DFT results

Compound & Symmetry & Theory & Remark & Bulk modulus [GPa] & lab value \\
\hline
RbMgSb & No. 129 & PBEsol & - & 22 & - \\
Ga2SSe2 & No. 109 & MACE-MPA-0 (machine-learned potential) & - & 26 & - \\
ScLa2Ga3 & No. 123 & PBEsol & - & 65 & - \\
Ba3SrBe2As4 & No. 8 & PET-MAD-S 1.6 (machine-learned potential) & - & 39 & - \\
Pt4AgTiCu4 & No. 47 & EAM (force field) & doubtful: it relaxed to a cell whose proportions differ from the given one's by over 8% & 164 & - \\
SrLa2Te2F4 & No. 139 & SevenNet-0+D3(BJ) (machine-learned potential) & - & 61 & - \\
Li4SnSiS6 & Cm & SevenNet-0+D3(BJ) (machine-learned potential) & - & 35 & - \\
BiSb3Te6 & No. 6 & rVV10 & - & 34 & BiSb3Te6 (alloy, R-3m): bulk modulus 39 GPa (ultrasonic pulse-echo) \\
CsSnCl3 (caesium tin chloride) & No. 62 & PET-OMAD-S+D3(BJ) (machine-learned potential) & - & 21 & - \\
Ti2Pd2Cu2InAl & No. 115 & PET-OMat-S (machine-learned potential) & - & 133 & - \\
Hf2SeS & Imma & BEEF-vdW & - & 66 & - \\
ScInN & No. 166 & PBEsol & - & 57 & - \\
YScAu4 & No. 12 & r²SCAN & - & 117 & - \\
NiPt3Cu8 & P-3m1 & PBEsol & - & 204 & - \\
Ag2CdGeS2Se2 & No. 42 & PBEsol & - & 61 & - \\
Pd2Ag2Al & I4/mmm & PBEsol & - & 148 & - \\
CoNi2Al & No. 166 & PET-OMat-S (machine-learned potential) & - & 168 & - \\
Ta2WB6 & No. 166 & PET-OMAD-S (machine-learned potential) & - & 276 & - \\
Mn6ZnGaSn4 & No. 191 & r²SCAN & doubtful & 59 & - \\
CdPb5Se3Te3 & No. 156 & PET-OMAD-S (machine-learned potential) & - & 36 & - \\
AgNb3O8 & C2/c & MACE-MPA-0 (machine-learned potential) & - & 101 & - \\
CsNO3 (caesium nitrate) & No. 160 & PBEsol & - & 12 & CsNO3 (P31): bulk modulus 19.2 GPa \\
MoPt3Cu2 & No. 123 & EAM (force field) & - & 194 & - \\
LiBaSH & P4/nmm & MACE-MPA-0 (machine-learned potential) & - & 31 & - \\